Computed values

At the r²SCAN+rVV10 with independent particles and HSE06's gap level, rock-salt PbSe (using the r2SCAN-rVV10 relaxed structure) shows an electronic permittivity of 16.8. Experiment gives it an electronic permittivity of 24 (cubic).

At the rev-vdW-DF2 level, LiEuPSe4 (Ama2) shows a volume of 25 Å³/atom.

According to r²SCANh, Rb4Ge(P2Se6)2 (Pca21) (on the r2SCAN+rVV10 structure) has a theoretical least direct gap of 2.25 eV.

At the PBEsol level, monoclinic Cu2GeS3 shows a volume of 18 Å³/atom.

At the vdW-DF2 level, Be4Si2O7(OH)2 (Cmc2_1) shows a theoretical band gap of 5.6 eV.

According to DD-RSH-CAM with spin-orbit coupling, CsYTe3O8 (R-3) (on the r2SCAN structure) has a theoretical least direct gap of 5.85 eV.

At the PBEsol level, marcasite-type OsP2 (Pnnm) shows a lattice constant a of 5.095 Å, a lattice constant b of 5.888 Å and a lattice constant c of 2.911 Å. Measurements on it find a = 5.084, b = 5.874, c = 2.904 Å (single crystal, 120 K, single-crystal X-ray diffraction, on the paper's own axes).

At the B3LYP level, chalcopyrite CuAlSe2 (I-42d) shows a theoretical band gap of 2.4 eV. In the lab, it shows a band gap of 2.5 eV (optical absorption and thermoreflectance).

At the PBE+D3 level, Ba2HgS5 (Pnma) shows a lattice constant a of 12.150 Å, a lattice constant b of 8.573 Å and a lattice constant c of 8.311 Å. Measurements on Ba2HgS5 (Pnma) find a = 12.19, b = 8.677, c = 8.371 Å (293 K, diffraction, on the paper's own axes).

According to B3LYP, Nb2CAs MAX phase has a bulk modulus of 206 GPa. As measured, it has a bulk modulus of 224 GPa (295 K, synchrotron X-ray diffraction in a diamond anvil cell to 41 GPa).

At the r²SCANh level, langasite-type Sr3Ga3TaSi2O14 shows a static dielectric constant of 13. When it is measured, the static permittivity is 11.8 (langasite type, single crystal, along a, 298 K).

At the r²SCAN+D4 level, B4C (Cm) shows a bulk modulus of 247 GPa. In the lab, B4C (rhombohedral boron carbide, R-3m) shows a bulk modulus of 243 GPa (single crystal, single-crystal synchrotron XRD in diamond anvil cell to 74 GPa).

According to PBE, SmRh2 (Fd-3m) (remark: 4f moments left out) has a net magnetic moment of 0.0 μB/atom. Experiment gives SmRh2 (Fd-3m) a saturation moment per atom of 0.177 μB (cubic Laves).

At the HSE06+D3 level, EuSe2 (I4/mcm) shows a theoretical band gap of 0.6 eV.

According to LAK, CoSb3 skutterudite has a longitudinal speed of sound of 4.61 km/s, a transverse speed of sound of 2.87 km/s and a Debye temperature of 323 K. In the lab, it shows a longitudinal speed of sound of 4590 m/s (skutterudite), a transverse speed of sound of 2788 m/s (skutterudite, 298 K) and a Debye temperature of 319 K (skutterudite, 298 K, from elastic constants, 95% dense).

According to revPBE, Ga2SnGeS6 (Fdd2) has a formation energy of -0.5 eV/atom.